We ran r2SCAN on IrSi in No. 198 and found that its cell volume per atom is 13.2 Å³/atom. When IrSi (Pnma) is measured, the volume is 13.99 Å³/atom (diffraction).

We ran r²SCAN+rVV10 on ZrMo₂O₈ in No. 164 and found that its calculated band gap is 3.61 eV.

When double perovskite Ba₂NiMoO₆ in No. 225 is calculated with r²SCAN+U+rVV10, the E_form is -2.51 eV atom⁻¹.

When YScS₂ in No. 166 is calculated with r2SCAN, the cell volume per atom is 19.4 Å³/atom.

When Cd₂Ru₃O₈ in No. 12 is calculated with r2SCAN, the ρ_calc is 6.83 g/cm^3, the energy above the convex hull of competing phases is 65 meV atom⁻¹ and the atomisation energy per atom is 4.51 eV atom⁻¹.

We ran r²SCAN+rVV10 on ordered ZnSnAs₁.₅P₀.₅ in No. 5 and found that its ρ_calc is 5.34 g/cm^3, its energy above the convex hull of competing phases is 2 meV atom⁻¹ and its atomisation energy per atom is 3.13 eV atom⁻¹.

When YZrSn in No. 129 is calculated with r2SCAN, the E_form is -0.71 eV atom⁻¹.

When the (110) surface of HgAlI₄ in No. 2 is calculated with r²SCAN+rVV10, the surface formation energy is 0.14 J/m².

When the (211) surface of LaCo₃Si₂ in No. 74 (no spin) is calculated with r2SCAN, the surface formation energy is 1.87 J/m².

We ran r2SCAN on a dilute Cu solute in MoNi4 in I4/m and found that its solution enthalpy ΔH_sol of copper is 0.22 eV, its ΔH_sol(Cu) at saturation is 0.22 eV, its Cu solute misfit volume ΔV is 1.1 Å^3 and its solution enthalpy difference (at saturation minus from the element) is 0.00 eV.

When Ga₂GeTe in No. 122 is calculated with r²SCANh, the calculated minimum vertical gap between the valence and conduction bands is 1.18 eV, the calculated band gap with SOC is 1.00 eV, the ρ_calc is 5.35 g/cm^3 and the energy above the convex hull of competing phases is -23 meV atom⁻¹.

When the (0001) surface of FeTa2S6 in P-31m is calculated with r²SCAN+rVV10, the workfunction is 5.65 eV.

We ran r2SCAN on Eu₅Zr₃S₁₂ in No. 189 and found that its bulk modulus is 66 GPa.

We ran r2SCAN on the (201) surface of Mo₃PdPtN in No. 198 and found that its surface formation energy is 2.63 J/m².

When ordered GaAs₀.₈₇₅P₀.₁₂₅ in No. 216 is calculated with r2SCAN, the E_form is -0.46 eV atom⁻¹.

When Sc₂₃Al₄₀SbO₉₆ in No. 21 is calculated with HSE06, the calculated band gap with SOC is 3.98 eV.

We ran r2SCAN on the V_N× defect in Sc₂Hf₃N₄ in No. 12 and found that its change in net magnetic moment per vacancy is 0.00 Bohr magnetons.

When RbAg₂SbS₄ in No. 154 is calculated with HSE06, the calculated minimum vertical gap between the valence and conduction bands is 1.86 eV and the calculated band gap with SOC is 1.73 eV.

We ran HSE06 on Sr24CoIr7O48 in P-1 and found that its calculated band gap is 0.33 eV.

We ran r2SCAN on CrB-type ZrPd and found that its total magnetic moment per atom is 0.00 μB/atom.

When the Sn_As defect in MgAs₂ in No. 98 is calculated with the study of a defect (r²SCAN, along one configuration coordinate), the defect luminescence FWHM at 300 K is 0.25 eV and the defect electron-phonon coupling strength (Huang-Rhys S) is 9.1.

We ran r²SCAN+rVV10 on FeHfI₆ in No. 163 (remark: the magnetic order is undecided) and found that its total magnetic moment per atom is 0.00 μB/atom.

We ran r2SCAN on SrAg₂SnS₄ in No. 23 and found that its lowest energy change on exchanging the positions of two dissimilar atoms is 0.72 eV.

We ran r²SCAN+U on Li₂Mn₃F₈ in No. 212 (remark: the magnetic order is undecided) and found that its total magnetic moment per atom is 1.15 μB/atom.